Relaxed structures from a DFT study of Ir on Nb's site in Nb2O5 (C2/c)

They can include metastable forms and reference structures, such as a clean host or a free molecule. Learned potentials proposed many of the starting structures, and made any amorphous part.

A periodic cell (IrNb19O50, charge +3, net moment 1 μB), relaxed in HSE06 with forces of up to 0.19 eV/Å left:
70
Lattice="6.3972 -7.3394 0.0298 -7.8231 -2.4465 5.3619 -4.9713 -7.3394 -5.4214" pbc="T T T"
Nb -0.787 -13.473 -4.084
Nb -3.492 -10.988 -4.076
O -5.29 -6.749 -4.023
Ir -3.589 -6.044 -3.863
O -1.735 -15.005 -3.361
O -1.71 -10.117 -3.396
O -4.218 -9.505 -2.869
O 2.211 -12.07 -2.825
O -0.699 -12.477 -2.621
O -7.157 -10.056 -2.612
O -0.75 -7.598 -2.598
O -3.214 -11.875 -2.07
O -3.3 -6.967 -2.051
O 3.157 -9.501 -2.006
Nb -4.197 -13.297 -1.364
O -6.028 -12.807 -1.373
Nb -1.399 -10.947 -1.377
O 0.427 -10.361 -1.374
Nb -7.874 -8.56 -1.402
Nb -4.273 -8.545 -1.37
O -6.074 -7.948 -1.357
Nb -1.393 -6.085 -1.379
Nb 2.187 -6.091 -1.364
O 0.372 -5.446 -1.347
Nb 2.216 -10.834 -1.077
O -2.548 -14.389 -0.691
O -8.873 -11.886 -0.713
O -2.434 -9.471 -0.732
O 3.961 -7.03 -0.689
O -2.439 -4.559 -0.691
O -4.935 -10.102 -0.18
O -4.933 -5.217 -0.206
O 1.461 -7.578 -0.092
O 1.482 -2.637 -0.12
O -5.089 -14.986 -0.019
O -7.808 -14.438 0.051
O -1.484 -12 0.068
O -7.979 -9.56 0.095
O -1.472 -7.094 0.087
O -1.457 -2.202 0.116
O -3.985 -12.623 0.633
O -3.953 -7.718 0.625
O 2.49 -5.205 0.696
O -3.978 -2.78 0.653
O -10.54 -9.879 0.869
Nb -8.415 -11.094 1.318
Nb -4.875 -11.02 1.335
O -0.358 -9.246 1.323
Nb -2.144 -8.588 1.304
O -6.754 -6.812 1.289
Nb -8.517 -6.154 1.272
Nb -4.93 -6.191 1.276
Nb -2.08 -3.736 1.348
O -6.704 -11.727 1.368
Nb 1.377 -8.483 1.428
O -0.302 -4.351 1.374
O -3.163 -10.143 1.981
O -9.608 -7.681 1.962
O -3.17 -5.221 1.974
O -5.706 -4.636 2.439
O -5.661 -9.537 2.531
O 0.71 -7.074 2.624
O -8.568 -5.155 2.745
O -2.175 -7.595 2.777
O -4.662 -7.004 3.343
O -4.684 -2.132 3.355
Nb -5.649 -3.708 3.91
Nb -2.811 -10.983 4.033
Nb -2.867 -6.091 4.007
O -1.04 -10.344 4.059

A periodic cell (IrNb19O50, charge +2, net moment 2 μB), relaxed in HSE06 with forces of up to 0.14 eV/Å left:
70
Lattice="6.3972 -7.3394 0.0298 -7.8231 -2.4465 5.3619 -4.9713 -7.3394 -5.4214" pbc="T T T"
Nb -0.728 -13.485 -4.066
Nb -3.52 -11.035 -4.078
O -5.246 -6.749 -3.988
Ir -3.501 -6.094 -3.863
O -1.723 -15.004 -3.383
O -1.728 -10.105 -3.391
O 2.172 -11.98 -2.819
O -4.234 -9.518 -2.846
O -0.73 -12.476 -2.607
O -7.168 -10.053 -2.62
O -0.747 -7.59 -2.595
O -3.235 -11.884 -2.065
O -3.275 -6.973 -2.072
O 3.165 -9.471 -1.999
Nb -4.202 -13.354 -1.384
O -6.032 -12.822 -1.36
Nb -1.418 -10.938 -1.38
Nb -7.871 -8.552 -1.405
Nb -4.273 -8.556 -1.361
O -6.075 -7.938 -1.356
Nb -1.388 -6.08 -1.354
Nb 2.18 -10.946 -1.282
O 0.376 -10.335 -1.345
Nb 2.191 -6.084 -1.341
O 0.382 -5.438 -1.341
O -2.512 -14.371 -0.69
O -8.864 -11.882 -0.702
O -2.447 -9.454 -0.721
O 3.965 -7.008 -0.663
O -2.433 -4.566 -0.708
O -4.941 -10.079 -0.164
O -4.934 -5.179 -0.167
O 1.462 -7.59 -0.103
O 1.469 -2.657 -0.108
O -5.016 -14.973 -0.006
O -7.837 -14.429 0.071
O -1.482 -11.981 0.083
O -7.961 -9.538 0.099
O -1.46 -7.088 0.103
O -1.449 -2.184 0.116
O -3.972 -12.6 0.646
O -3.95 -7.691 0.639
O -3.956 -2.792 0.624
O -10.47 -9.984 0.708
O 2.471 -5.215 0.702
Nb -8.464 -11.08 1.317
Nb -4.905 -11.037 1.338
O -0.352 -9.232 1.333
Nb -2.146 -8.596 1.328
O -6.759 -6.797 1.291
Nb -4.934 -6.174 1.304
Nb -8.52 -6.129 1.257
O -0.342 -4.334 1.348
Nb -2.144 -3.714 1.324
O -6.722 -11.705 1.356
Nb 1.434 -8.581 1.362
O -3.158 -10.134 1.983
O -9.608 -7.705 1.958
O -3.17 -5.226 1.99
O -5.687 -4.635 2.492
O -5.64 -9.535 2.551
O 0.743 -7.095 2.616
O -2.176 -7.597 2.795
O -8.577 -5.169 2.75
O -4.659 -7 3.354
O -4.681 -2.129 3.359
Nb -2.85 -10.983 4.028
O -1.071 -10.346 4.027
Nb -2.871 -6.079 4.023
Nb -5.676 -3.672 3.959

A periodic cell (IrNb19O50, net moment 2 μB), relaxed in HSE06 with forces of up to 0.21 eV/Å left:
70
Lattice="6.3972 -7.3394 0.0298 -7.8231 -2.4465 5.3619 -4.9713 -7.3394 -5.4214" pbc="T T T"
Nb -0.647 -13.531 -4.065
Nb -3.52 -11.063 -4.082
O -5.305 -6.795 -4.067
Ir -3.463 -6.092 -3.897
O -1.728 -15.025 -3.397
O -1.752 -10.125 -3.389
O 2.163 -11.967 -2.818
O -4.241 -9.539 -2.829
O -0.748 -12.488 -2.592
O -7.141 -10.053 -2.623
O -0.764 -7.592 -2.582
O -3.262 -6.97 -2.089
O -3.258 -11.908 -2.032
O 3.151 -9.451 -2.008
Nb -1.426 -10.984 -1.401
O 0.36 -10.341 -1.351
Nb -7.839 -8.534 -1.41
Nb -4.248 -8.549 -1.365
O -6.041 -7.902 -1.383
Nb -1.404 -6.072 -1.362
Nb -4.217 -13.402 -1.35
O -6.031 -12.823 -1.348
Nb 2.158 -10.966 -1.321
Nb 2.18 -6.078 -1.317
O 0.372 -5.437 -1.338
O -2.468 -14.351 -0.686
O -8.843 -11.903 -0.719
O -2.448 -9.452 -0.723
O 3.955 -7.005 -0.66
O -2.445 -4.563 -0.714
O -4.946 -15.001 -0.055
O -4.943 -10.049 -0.147
O 1.456 -7.596 -0.104
O -4.94 -5.148 -0.143
O 1.445 -2.718 -0.123
O -7.845 -14.43 0.078
O -1.48 -11.969 0.096
O -7.846 -9.511 0.071
O -1.466 -7.078 0.094
O -1.461 -2.186 0.098
O -10.347 -10.139 0.622
O -3.955 -2.784 0.642
O -3.979 -12.584 0.674
O -3.951 -7.66 0.656
O 2.448 -5.223 0.69
O -6.782 -11.644 1.307
Nb -8.618 -11.012 1.286
Nb -4.995 -11.047 1.334
O -0.356 -9.215 1.339
Nb -2.165 -8.608 1.325
O -6.746 -6.77 1.314
Nb -8.537 -6.135 1.28
Nb -4.949 -6.133 1.343
O -0.362 -4.344 1.338
Nb -2.149 -3.708 1.322
Nb 1.448 -8.589 1.37
O -9.52 -7.686 1.947
O -3.167 -10.119 1.99
O -3.151 -5.224 1.997
O -5.648 -9.528 2.57
O 0.739 -7.098 2.621
O -5.639 -4.633 2.582
O -2.173 -7.597 2.791
O -8.572 -5.153 2.769
O -4.652 -7.01 3.363
O -4.662 -2.112 3.361
Nb -2.869 -10.981 4.013
O -1.083 -10.333 4.017
Nb -2.87 -6.082 4.034
Nb -5.686 -3.608 4.056

A periodic cell (IrNb19O50, charge -1, net moment 1 μB), relaxed in HSE06 with forces of up to 0.16 eV/Å left:
70
Lattice="6.3972 -7.3394 0.0298 -7.8231 -2.4465 5.3619 -4.9713 -7.3394 -5.4214" pbc="T T T"
Nb -0.628 -13.537 -4.089
O -5.312 -6.764 -4.1
Nb -3.529 -11.095 -4.045
Ir -3.432 -6.089 -3.878
O -1.714 -15.045 -3.403
O -1.758 -10.115 -3.395
O 2.184 -11.969 -2.816
O -4.252 -9.543 -2.825
O -0.736 -12.494 -2.605
O -7.135 -10.06 -2.626
O -0.761 -7.586 -2.587
O -3.248 -6.989 -2.059
O -3.247 -11.927 -2.017
O 3.144 -9.447 -2.002
O -6.061 -12.77 -1.378
Nb -1.49 -11.043 -1.416
O 0.333 -10.366 -1.377
Nb -4.241 -8.554 -1.363
Nb -7.834 -8.525 -1.408
O -6.031 -7.903 -1.381
Nb -1.426 -6.071 -1.365
Nb -4.307 -13.542 -1.27
Nb 2.118 -10.957 -1.324
Nb 2.169 -6.075 -1.316
O 0.366 -5.443 -1.341
O -2.395 -14.339 -0.694
O -8.848 -11.894 -0.717
O -2.454 -9.455 -0.709
O 3.955 -7.002 -0.67
O -2.447 -4.566 -0.718
O -4.91 -14.929 -0.139
O -4.95 -10.042 -0.134
O 1.46 -7.61 -0.12
O -4.943 -5.148 -0.144
O 1.452 -2.713 -0.08
O -7.855 -14.411 0.065
O -1.459 -11.961 0.119
O -7.84 -9.519 0.07
O -1.459 -7.073 0.095
O -1.464 -2.178 0.103
O -10.338 -10.114 0.623
O -3.956 -2.788 0.64
O -3.959 -12.557 0.687
O -3.949 -7.655 0.664
O 2.433 -5.231 0.678
O -6.778 -11.652 1.31
Nb -8.612 -11.016 1.288
Nb -4.99 -11.047 1.338
O -0.354 -9.215 1.343
Nb -2.158 -8.612 1.317
O -6.735 -6.775 1.328
Nb -8.529 -6.131 1.285
Nb -4.95 -6.131 1.346
O -0.375 -4.347 1.321
Nb -2.163 -3.701 1.315
Nb 1.45 -8.566 1.381
O -9.484 -7.66 1.938
O -3.164 -10.115 1.995
O -3.163 -5.22 1.993
O -5.648 -9.523 2.568
O 0.756 -7.099 2.585
O -5.644 -4.638 2.6
O -2.174 -7.59 2.779
O -8.564 -5.148 2.783
O -4.66 -7.009 3.358
O -4.661 -2.123 3.367
Nb -2.871 -10.985 4.009
O -1.087 -10.334 4.021
Nb -2.874 -6.066 4.022
Nb -5.691 -3.611 4.077

A periodic cell (IrNb19O50, charge -2), relaxed in HSE06 with forces of up to 0.20 eV/Å left:
70
Lattice="6.3972 -7.3394 0.0298 -7.8231 -2.4465 5.3619 -4.9713 -7.3394 -5.4214" pbc="T T T"
Nb -0.621 -13.539 -4.099
O -5.32 -6.765 -4.086
Nb -3.532 -11.102 -4.033
Ir -3.437 -6.104 -3.846
O -1.709 -15.048 -3.407
O -1.755 -10.118 -3.401
O 2.184 -11.952 -2.788
O -4.253 -9.534 -2.829
O -0.73 -12.498 -2.606
O -7.126 -10.059 -2.627
O -0.76 -7.586 -2.594
O -3.235 -11.901 -2.038
O 3.154 -9.428 -2.01
O -3.243 -7.005 -1.987
O -6.074 -12.747 -1.398
Nb -1.506 -11.061 -1.426
O 0.319 -10.362 -1.379
Nb -4.239 -8.557 -1.355
Nb -7.829 -8.52 -1.412
O -6.03 -7.896 -1.38
Nb -1.455 -6.079 -1.371
Nb 2.104 -10.953 -1.323
Nb 2.152 -6.073 -1.317
O 0.355 -5.453 -1.35
Nb -4.334 -13.589 -1.244
O -2.382 -14.334 -0.696
O -8.837 -11.904 -0.732
O -2.451 -9.453 -0.699
O 3.957 -6.999 -0.674
O -2.445 -4.558 -0.712
O -4.904 -14.909 -0.174
O -4.947 -10.037 -0.122
O 1.464 -7.615 -0.13
O -4.95 -5.144 -0.131
O 1.453 -2.715 -0.076
O -7.847 -14.414 0.062
O -1.459 -11.964 0.119
O -7.82 -9.513 0.063
O -1.449 -7.065 0.103
O -1.463 -2.172 0.103
O -10.291 -10.154 0.584
O -3.958 -12.558 0.683
O -3.948 -7.653 0.679
O 2.423 -5.23 0.669
O -3.951 -2.78 0.655
O -6.775 -11.657 1.294
Nb -5.003 -11.059 1.344
Nb -8.635 -11.008 1.275
O -0.356 -9.222 1.341
Nb -2.158 -8.618 1.311
O -6.737 -6.78 1.334
Nb -8.532 -6.136 1.289
O -0.38 -4.34 1.313
Nb -2.17 -3.697 1.312
Nb 1.444 -8.55 1.391
Nb -4.957 -6.128 1.357
O -9.481 -7.648 1.936
O -3.157 -10.113 1.997
O -3.16 -5.223 1.991
O -5.651 -9.524 2.565
O 0.762 -7.094 2.557
O -5.635 -4.641 2.605
O -2.17 -7.594 2.777
O -8.559 -5.144 2.786
O -4.665 -7.015 3.36
O -4.654 -2.122 3.362
Nb -2.878 -10.987 4.002
O -1.085 -10.332 4.022
Nb -2.862 -6.066 4.015
Nb -5.692 -3.606 4.092

A periodic cell (IrNb19O50, charge +4), relaxed in DD-RSH-CAM with forces of up to 0.13 eV/Å left:
70
Lattice="6.3972 -7.3394 0.0298 -7.8231 -2.4465 5.3619 -4.9713 -7.3394 -5.4214" pbc="T T T"
Nb -0.938 -13.409 -4.103
Nb -3.529 -10.903 -4.019
O -5.204 -6.756 -3.984
Ir -3.614 -6.053 -3.857
O -1.691 -10.127 -3.368
O -1.745 -14.995 -3.34
O 2.197 -12.089 -2.829
O -4.2 -9.479 -2.844
O -0.709 -12.497 -2.619
O -7.174 -10.053 -2.623
O -0.767 -7.602 -2.625
O -3.219 -11.875 -2.072
O -3.306 -6.95 -2.066
O 3.151 -9.519 -2.017
Nb -4.179 -13.287 -1.361
O -6.022 -12.874 -1.353
Nb -1.383 -10.949 -1.371
O 0.434 -10.412 -1.359
Nb -7.888 -8.587 -1.413
O -6.071 -7.984 -1.355
Nb -1.399 -6.102 -1.394
Nb 2.175 -6.125 -1.384
O 0.364 -5.492 -1.366
Nb -4.292 -8.554 -1.305
Nb 2.238 -10.837 -1.04
O -2.564 -14.411 -0.676
O -8.859 -11.942 -0.708
O -2.419 -9.491 -0.717
O 3.957 -7.054 -0.678
O -2.453 -4.57 -0.683
O -4.911 -10.109 -0.173
O -4.917 -5.217 -0.177
O 1.478 -7.563 -0.066
O 1.505 -2.605 -0.078
O -5.002 -14.998 0.054
O -7.766 -14.527 0.051
O -1.504 -12.026 0.058
O -8.016 -9.588 0.071
O -1.493 -7.113 0.06
O -1.474 -2.224 0.098
O -3.992 -12.634 0.622
O -3.956 -7.719 0.607
O 2.466 -5.186 0.72
O -3.982 -2.773 0.651
O -10.56 -9.878 0.915
Nb -8.398 -11.111 1.317
Nb -4.856 -11.032 1.347
O -0.359 -9.226 1.328
Nb -2.136 -8.595 1.291
O -6.75 -6.792 1.294
Nb -4.922 -6.185 1.291
Nb -8.505 -6.148 1.256
O -6.69 -11.708 1.37
Nb 1.368 -8.469 1.443
O -0.309 -4.314 1.391
Nb -2.09 -3.741 1.352
O -3.17 -10.144 1.984
O -9.656 -7.703 1.977
O -3.166 -5.228 1.995
O -5.658 -9.555 2.522
O -5.694 -4.662 2.457
O 0.721 -7.084 2.644
O -8.588 -5.163 2.722
O -2.189 -7.596 2.751
O -4.689 -2.152 3.35
O -4.655 -7.041 3.36
Nb -5.638 -3.73 3.91
Nb -2.815 -11.001 4.034
Nb -2.855 -6.143 4.011
O -7.431 -3.057 4.04

A periodic cell (IrNb19O50, charge +2, net moment 2 μB), relaxed in DD-RSH-CAM with forces of up to 0.13 eV/Å left:
70
Lattice="6.3972 -7.3394 0.0298 -7.8231 -2.4465 5.3619 -4.9713 -7.3394 -5.4214" pbc="T T T"
Nb -0.884 -13.41 -4.082
O -5.201 -6.735 -4.124
Nb -3.556 -10.961 -4.02
Ir -3.479 -6.123 -3.836
O -1.72 -14.989 -3.379
O -1.716 -10.1 -3.375
O 2.184 -11.986 -2.803
O -4.21 -9.492 -2.822
O -0.747 -12.488 -2.598
O -7.185 -10.04 -2.635
O -0.76 -7.589 -2.609
O -3.237 -11.882 -2.062
O -3.266 -6.974 -2.051
O 3.165 -9.472 -2.009
Nb -4.197 -13.378 -1.393
O -6.03 -12.881 -1.35
Nb -1.419 -10.946 -1.367
Nb -7.873 -8.579 -1.413
O -6.066 -7.952 -1.384
Nb -1.395 -6.081 -1.369
Nb 2.182 -6.112 -1.368
Nb 2.186 -10.968 -1.308
O 0.377 -10.378 -1.333
Nb -4.278 -8.549 -1.316
O 0.376 -5.474 -1.335
O -2.536 -14.404 -0.684
O -8.851 -11.914 -0.692
O -2.449 -9.463 -0.7
O 3.95 -7.02 -0.677
O -2.437 -4.567 -0.692
O -4.937 -10.067 -0.155
O -4.928 -14.991 -0.111
O 1.482 -7.584 -0.093
O -4.914 -5.165 -0.136
O 1.486 -2.651 -0.074
O -7.809 -14.473 0.058
O -1.49 -12 0.067
O -7.936 -9.563 0.07
O -1.481 -7.092 0.083
O -1.469 -2.187 0.098
O -3.958 -12.57 0.642
O -3.958 -7.675 0.634
O -3.954 -2.776 0.639
O -10.474 -9.981 0.723
O 2.464 -5.198 0.729
Nb -8.447 -11.079 1.32
Nb -4.875 -11.041 1.336
O -0.355 -9.199 1.326
Nb -2.147 -8.578 1.309
O -6.752 -6.759 1.297
Nb -4.941 -6.155 1.321
Nb -8.534 -6.139 1.273
Nb -2.175 -3.704 1.315
O -6.713 -11.677 1.373
Nb 1.431 -8.584 1.36
O -0.353 -4.274 1.361
O -3.173 -10.117 1.976
O -9.569 -7.691 1.98
O -3.166 -5.215 2.01
O -5.652 -9.529 2.536
O -5.67 -4.646 2.538
O 0.773 -7.081 2.594
O -8.587 -5.158 2.736
O -2.194 -7.589 2.77
O -4.661 -7.02 3.364
O -4.684 -2.135 3.358
Nb -2.867 -10.991 4.026
O -1.07 -10.393 4.021
Nb -2.872 -6.103 4.025
Nb -5.676 -3.674 3.987

A periodic cell (IrNb19O50, charge +2, net moment 4 μB), relaxed in DD-RSH-CAM with forces of up to 0.13 eV/Å left:
70
Lattice="6.3972 -7.3394 0.0298 -7.8231 -2.4465 5.3619 -4.9713 -7.3394 -5.4214" pbc="T T T"
O -5.211 -6.731 -4.203
Nb -0.91 -13.397 -4.084
Nb -3.575 -10.946 -4.015
Ir -3.428 -6.129 -3.851
O -1.726 -14.986 -3.382
O -1.718 -10.105 -3.365
O 2.211 -12.001 -2.812
O -4.22 -9.491 -2.818
O -0.754 -12.493 -2.591
O -7.182 -10.036 -2.637
O -0.749 -7.591 -2.595
O -3.246 -11.884 -2.061
O -3.26 -6.983 -2.052
O 3.163 -9.472 -2.011
Nb -4.2 -13.37 -1.398
O -6.033 -12.884 -1.352
Nb -1.419 -10.941 -1.368
Nb -7.876 -8.573 -1.41
O -6.063 -7.944 -1.388
Nb -1.387 -6.087 -1.354
Nb 2.184 -6.112 -1.371
Nb 2.193 -10.981 -1.319
O 0.382 -10.39 -1.344
Nb -4.277 -8.537 -1.306
O 0.38 -5.471 -1.323
O -2.548 -14.401 -0.675
O -8.849 -11.91 -0.687
O -2.445 -9.463 -0.697
O 3.941 -7.015 -0.682
O -2.433 -4.573 -0.693
O -4.935 -10.066 -0.153
O -4.907 -15.053 -0.089
O 1.48 -7.584 -0.095
O -4.913 -5.161 -0.133
O 1.479 -2.638 -0.069
O -7.829 -14.467 0.061
O -1.498 -11.999 0.066
O -7.935 -9.551 0.07
O -1.474 -7.095 0.099
O -1.468 -2.183 0.095
O -3.971 -12.584 0.641
O -3.959 -7.675 0.632
O -3.954 -2.777 0.629
O -10.424 -10.019 0.719
O 2.45 -5.194 0.729
Nb -8.473 -11.074 1.327
Nb -4.892 -11.046 1.332
O -0.354 -9.203 1.334
Nb -2.147 -8.585 1.318
O -6.75 -6.75 1.299
Nb -8.53 -6.132 1.27
Nb -4.939 -6.144 1.327
Nb -2.181 -3.698 1.315
O -6.725 -11.668 1.359
Nb 1.432 -8.587 1.356
O -0.361 -4.278 1.357
O -3.177 -10.12 1.977
O -9.546 -7.701 1.995
O -3.165 -5.213 2.011
O -5.654 -9.528 2.531
O 0.766 -7.081 2.597
O -5.657 -4.641 2.554
O -8.592 -5.153 2.734
O -2.196 -7.595 2.778
O -4.672 -2.127 3.347
O -4.658 -7.017 3.364
Nb -2.87 -10.987 4.022
O -1.071 -10.387 4.012
Nb -2.879 -6.096 4.028
Nb -5.674 -3.654 3.998

A periodic cell (IrNb19O50, charge +1, net moment 3 μB), relaxed in DD-RSH-CAM with forces of up to 0.15 eV/Å left:
70
Lattice="6.3972 -7.3394 0.0298 -7.8231 -2.4465 5.3619 -4.9713 -7.3394 -5.4214" pbc="T T T"
Nb -0.674 -13.5 -4.063
Nb -3.515 -11.037 -4.078
O -5.285 -6.756 -4.013
Ir -3.475 -6.126 -3.876
O -1.724 -14.996 -3.382
O -1.733 -10.099 -3.383
O 2.193 -11.991 -2.795
O -4.224 -9.541 -2.814
O -0.755 -12.468 -2.618
O -7.172 -10.041 -2.642
O -0.759 -7.584 -2.607
O -3.249 -11.894 -2.069
O -3.258 -6.997 -2.072
O 3.159 -9.472 -2.01
Nb -4.193 -13.356 -1.381
O -6.027 -12.867 -1.35
Nb -1.412 -10.956 -1.397
Nb -4.258 -8.556 -1.359
Nb -7.863 -8.55 -1.418
O -6.062 -7.961 -1.364
Nb -1.4 -6.082 -1.367
Nb 2.185 -10.977 -1.308
O 0.375 -10.375 -1.341
Nb 2.191 -6.086 -1.317
O 0.378 -5.475 -1.343
O -2.523 -14.378 -0.68
O -8.851 -11.898 -0.707
O -2.443 -9.467 -0.716
O 3.967 -7.016 -0.656
O -2.438 -4.571 -0.703
O -4.924 -10.057 -0.13
O 1.48 -7.58 -0.084
O -4.918 -5.154 -0.126
O 1.479 -2.667 -0.096
O -5.001 -15.028 -0.008
O -7.849 -14.436 0.055
O -1.506 -11.991 0.057
O -7.921 -9.531 0.06
O -1.482 -7.091 0.074
O -1.47 -2.196 0.08
O -3.989 -12.589 0.645
O -3.956 -7.666 0.645
O -3.953 -2.771 0.634
O -10.422 -10.046 0.684
O 2.461 -5.201 0.689
O -6.756 -11.629 1.333
Nb -8.538 -11.04 1.298
Nb -4.943 -11.035 1.345
O -0.353 -9.181 1.334
Nb -2.161 -8.591 1.319
O -6.759 -6.739 1.298
Nb -8.541 -6.128 1.256
Nb -4.938 -6.148 1.333
O -0.351 -4.294 1.341
Nb -2.154 -3.701 1.315
Nb 1.447 -8.579 1.37
O -3.159 -10.116 1.988
O -9.573 -7.698 1.966
O -3.158 -5.213 2
O -5.623 -9.537 2.585
O 0.757 -7.093 2.633
O -5.646 -4.636 2.562
O -8.6 -5.158 2.728
O -2.191 -7.589 2.773
O -4.672 -2.124 3.35
O -4.655 -7.011 3.357
Nb -2.868 -10.984 4.012
O -1.076 -10.383 4.016
Nb -2.873 -6.087 4.023
Nb -5.674 -3.641 4.011

A periodic cell (IrNb19O50, net moment 2 μB), relaxed in DD-RSH-CAM with forces of up to 0.12 eV/Å left:
70
Lattice="6.3972 -7.3394 0.0298 -7.8231 -2.4465 5.3619 -4.9713 -7.3394 -5.4214" pbc="T T T"
Nb -0.643 -13.525 -4.07
Nb -3.514 -11.047 -4.085
O -5.32 -6.777 -4.049
Ir -3.463 -6.094 -3.873
O -1.733 -15.01 -3.387
O -1.751 -10.112 -3.388
O 2.173 -11.983 -2.791
O -4.227 -9.541 -2.81
O -0.761 -12.473 -2.614
O -7.158 -10.04 -2.646
O -0.775 -7.586 -2.601
O -3.261 -11.906 -2.053
O -3.259 -6.99 -2.078
O 3.152 -9.464 -2.014
Nb -4.196 -13.378 -1.358
Nb -1.414 -10.981 -1.413
Nb -4.245 -8.557 -1.356
Nb -7.845 -8.54 -1.421
O -6.045 -7.941 -1.379
Nb -1.407 -6.081 -1.369
O -6.022 -12.873 -1.341
Nb 2.171 -10.977 -1.315
O 0.369 -10.37 -1.345
Nb 2.185 -6.084 -1.309
O 0.373 -5.476 -1.34
O -2.493 -14.366 -0.679
O -8.833 -11.919 -0.72
O -2.443 -9.465 -0.719
O 3.956 -7.015 -0.653
O -2.44 -4.571 -0.706
O -4.926 -10.044 -0.124
O 1.473 -7.586 -0.081
O -4.921 -5.139 -0.116
O 1.459 -2.706 -0.114
O -4.955 -15.019 -0.011
O -7.864 -9.516 0.047
O -7.857 -14.443 0.059
O -1.501 -11.982 0.06
O -1.481 -7.088 0.074
O -1.477 -2.195 0.072
O -10.334 -10.139 0.612
O -3.956 -2.77 0.637
O -3.988 -12.583 0.658
O -3.955 -7.65 0.656
O 2.432 -5.205 0.678
O -6.778 -11.604 1.3
Nb -8.627 -11.002 1.275
Nb -4.994 -11.042 1.343
O -0.356 -9.176 1.34
Nb -2.17 -8.599 1.317
O -6.752 -6.725 1.31
Nb -8.548 -6.13 1.269
O -0.361 -4.3 1.342
Nb -2.153 -3.701 1.314
Nb 1.451 -8.582 1.379
Nb -4.943 -6.125 1.352
O -3.162 -10.107 1.995
O -9.525 -7.681 1.962
O -3.145 -5.214 2.002
O -5.63 -9.537 2.592
O 0.754 -7.101 2.645
O -5.618 -4.641 2.602
O -8.593 -5.143 2.739
O -2.186 -7.591 2.771
O -4.651 -7.02 3.359
O -4.665 -2.12 3.355
Nb -2.872 -10.983 4.003
O -1.08 -10.373 4.02
Nb -2.871 -6.093 4.028
Nb -5.678 -3.612 4.061

A periodic cell (IrNb19O50, charge -1, net moment 1 μB), relaxed in DD-RSH-CAM with forces of up to 0.24 eV/Å left:
70
Lattice="6.3972 -7.3394 0.0298 -7.8231 -2.4465 5.3619 -4.9713 -7.3394 -5.4214" pbc="T T T"
Nb -0.632 -13.53 -4.094
O -5.32 -6.74 -4.096
Nb -3.524 -11.086 -4.038
Ir -3.428 -6.081 -3.874
O -1.714 -15.033 -3.396
O -1.753 -10.105 -3.39
O 2.196 -11.974 -2.797
O -4.235 -9.552 -2.802
O -0.752 -12.485 -2.626
O -7.15 -10.052 -2.649
O -0.775 -7.579 -2.608
O -3.252 -6.997 -2.064
O -3.243 -11.933 -2.022
O 3.142 -9.458 -2.008
O -6.063 -12.813 -1.378
Nb -1.493 -11.046 -1.424
O 0.338 -10.405 -1.376
Nb -4.236 -8.557 -1.358
Nb -7.839 -8.532 -1.416
O -6.032 -7.941 -1.38
Nb -1.431 -6.08 -1.376
Nb -4.3 -13.543 -1.265
Nb 2.126 -10.965 -1.316
Nb 2.172 -6.081 -1.305
O 0.365 -5.484 -1.341
O -2.396 -14.352 -0.686
O -8.843 -11.907 -0.713
O -2.455 -9.464 -0.704
O 3.957 -7.012 -0.662
O -2.443 -4.577 -0.714
O -4.899 -14.918 -0.121
O -4.934 -10.03 -0.112
O 1.475 -7.601 -0.095
O -4.926 -5.138 -0.122
O 1.468 -2.706 -0.062
O -7.872 -14.421 0.044
O -7.854 -9.528 0.046
O -1.474 -11.969 0.095
O -1.476 -7.082 0.072
O -1.479 -2.188 0.079
O -10.331 -10.112 0.614
O -3.956 -2.778 0.636
O -3.962 -12.545 0.68
O -3.953 -7.644 0.66
O 2.425 -5.217 0.672
O -6.776 -11.613 1.309
Nb -8.617 -11.009 1.279
Nb -4.986 -11.037 1.346
O -0.355 -9.176 1.343
Nb -2.164 -8.603 1.309
O -6.737 -6.732 1.327
Nb -8.534 -6.124 1.277
O -0.373 -4.308 1.323
Nb -2.166 -3.695 1.306
Nb 1.455 -8.561 1.39
Nb -4.945 -6.124 1.355
O -9.48 -7.65 1.943
O -3.161 -10.102 2.001
O -3.161 -5.21 1.997
O -5.633 -9.532 2.593
O 0.771 -7.11 2.611
O -5.627 -4.646 2.622
O -2.19 -7.583 2.759
O -8.583 -5.138 2.759
O -4.663 -7.02 3.354
O -4.662 -2.133 3.361
Nb -2.877 -10.99 4.001
O -1.086 -10.377 4.023
Nb -2.88 -6.076 4.014
Nb -5.685 -3.617 4.085
